| Formula | Symmetry | Case | Theory | Remark | Result | experimental value |
|---|---|---|---|---|---|---|
| Bi1 Nb2 O8 Sb1 | I-4 | - | SevenNet-0 (machine-learned potential) | - | formation energy from the elements -2.03 eV atom⁻¹ | - |
| S1 Ti1 | P-6m2 | - | AM05 | - | DOS within ~0.2 eV of EF 0.197 states/eV per atom; ⟨vF⟩ 2.176 10⁵ m/s | - |
| O11 Sc2 Si3 Sn1 | P1 | - | HSE06+D3(BJ) | - | effective mass of electrons 0.74 m₀ | - |
| K3 Rb3 S2 Se3 Te1 | R3 | -1.5% uniaxial strain along [1-100] | AM05 | - | theoretical VBM–CBM gap 0.85 eV | - |
| TiCo2Ga | Fm-3m | +3% biaxial strain in the (001) plane | LDA | doubtful | average volume per atom 11.8 Å³/atom | unstrained TiCo2Ga (Fm-3m): volume 12.50 Å³/atom (diffraction) |
| Ir1 Mg1 Ti2 | Fm-3m | on the lattice of MgSc2Ir | PBEsol | - | theoretical VBM–CBM gap 0.00 eV | - |
| O5 Ta2 | Pmmn | +3% biaxial strain in the (001) plane | HSE06 | - | theoretical VBM–CBM gap 3.52 eV | unstrained O5 Ta2 (phase not stated): band gap 3.9 eV |
| N1 V2 Zn1 | R-3m | on the lattice of Ti2ZnN | r2SCAN | - | average nearest-neighbor distance 2.230 Å; mean bond length between the V site and its 3 nearest neighbours 2.019 Å | - |
| Al1 Cs2 F5 | P4/mmm | - | HSE06 | - | average volume per atom 21.3 Å³/atom | Al1 Cs2 F5 (Pmn21): volume 19.29 Å³/atom (295 K, diffraction) |
| Hf1 N2 Zn1 | I-42d | +0.8% biaxial strain in the (001) plane | PET-MAD-S 1.6 (machine-learned potential) | - | strain-induced change in total energy 0.812 meV/atom; average in-plane stress (tensile positive) 1.205 GPa | - |
| Ca1 Sr3 Zn2 | P4/mmm | - | r2SCAN | - | c-axis resistivity–mean free path product 26.95 10⁻¹⁶ Ω m² | - |
| As1 Ga2 P1 S6 Se2 | P1 | - | PBEsol | - | theoretical VBM–CBM gap 1.28 eV | - |
| As1 B4 P2 Sb1 | Amm2 | at 2.5 GPa | mBJ | - | theoretical VBM–CBM gap 1.14 eV | - |
| Cr1 Mo1 Ti1 | Imma | - | MS-B86bl | - | formation energy from the elements 0.03 eV atom⁻¹ | - |
| Ag1 Au3 | Fmmm | - | mBEEF | - | DOS within ~0.4 eV of EF 0.274 states/eV per atom | - |
| Al1 Ga1 N5 Sc3 | I4mm | - | MS-B86bl | - | theoretical Eg (direct) 0.681 eV | - |
| B27-TiB | - | - | PBEsol | - | EPC constant λ 0.268; conduction-electron mean free path at 300 K 7.408 nm | - |
| cassiterite (SnO2) | - | at 5 GPa | PBEsol | - | cell length a 4.724 Å; cell length c 3.203 Å; theoretical density 7.003 g cm⁻³; average nearest-neighbor distance 2.043 Å; shortest Sn nearest-neighbour distance 2.043 Å; d_max from Sn to its first coordination shell 2.061 Å | SnO2 (P42/mnm) at ambient pressure: density 6.95 g/cm³ (298 K); SnO2 (rutile type, P42/mnm) at ambient pressure: a = 4.72, c = 3.16 Å |
| Cd1 Hg1 Mg2 S2 Se2 | Pmm2 | - | r2SCAN+D3(BJ) | - | static dielectric constant ε0 9.7 | - |
| Mg5 S2 Te3 | I-4m2 | - | r2SCAN+D4 | - | theoretical Eg (direct) 2.974 eV | - |
| Cs1 H2 Rb1 S2 | Pm | - | HISS | without LO-TO splitting | maximum zone-center phonon frequency (no LO-TO splitting) 2755 cm⁻¹ | - |
| hexagonal WC | P-6m2 | +6.75% shear strain between [0001] and [11-20] | vdW-DF3-opt2 | - | DOS within ~0.2 eV of EF 0.162 states/eV per atom; ⟨vF⟩ 5.218 10⁵ m/s; strain-induced change in total energy 45.60 meV/atom; shear stress τ 20.44 GPa | - |
| Ga1 Si1 V4 | P4/mmm | - | PBEsol | - | average volume per atom 13.1 Å³/atom | - |
| YMgAl4 | F-43m | - | r2SCAN | doubtful: two programs disagree under PBEsol | EPC constant λ 0.874 | - |
| CaMg2P2 | P-3m1 | -3.6% uniaxial strain along [0001] | PBEsol | - | strain-induced change in total energy 7.669 meV/atom; uniaxial stress (+ tensile, − compressive) -3.156 GPa | - |
| Hf1 N3 Nb1 Ti1 | P312 | - | r2SCAN | - | formation energy from the elements -1.41 eV atom⁻¹ | - |
| Hf1 Mo1 N1 | P4/nmm | - | r2SCAN+SOC | - | formation energy from the elements -1.27 eV atom⁻¹ | - |
| C1 Mg1 Ta3 | Pm-3m | - | HSE06 | doubtful: it includes the strain energy of another functional's geometry | formation energy from the elements -0.04 eV atom⁻¹ | - |
| Ca1 Hg1 O2 | P63/mmc | - | r2SCAN | - | directional harmonic mean hole mass ⟨1/mh*⟩⁻¹ 1.243 m₀ | - |
| Co3 Cu1 Ta2 | R-3m | - | HSE12 | - | minimum optical phonon frequency ω_min at the Γ point (imaginary modes negative) 60.96 cm⁻¹ | - |
| Cd1 Hg1 Se2 | R3m | - | r2SCAN | - | cell length a 4.358 Å; cell length c 42.61 Å; theoretical density 6.694 g cm⁻³; average nearest-neighbor distance 2.664 Å | - |
| Hf1 O1 S1 | P4/nmm | - | SevenNet-0 (machine-learned potential) | - | average volume per atom 13.6 Å³/atom | - |